How well do first-principles methods describe C3H4N3ORbS3 (P-1)?

Volume
- calculated, r²SCAN+rVV10: 13.95 Å³/atom
- experiment: 14.56 Å³/atom (299 K, diffraction)